inverse spinel Fe2NiO4 [Imma, No. 74], transition: Curie | HSE06 fit to orders, Monte Carlo | Curie temperature by the fit to orders in HSE06: 675 K; vs lab value: Fe2NiO4 (spinel, Fd-3m): Curie temperature = 858 K (inverse spinel)
trigonal Ag2BaMnO8V2 [P-3, No. 147], transition: Curie | HSE06 fit to orders, Monte Carlo | Curie temperature by the fit to orders in HSE06: 2 K
Mn2Sc2O7 [Fd-3m] | HSE06 fit to orders, Monte Carlo | Curie temperature by the fit to orders in HSE06: 48 K
pyrochlore In2Mn2O7 | HSE06 fit to orders, Monte Carlo | Curie temperature by the fit to orders in HSE06: 121 K; vs lab value: Curie temperature = 121 K (roughly, from the spontaneous magnetisation)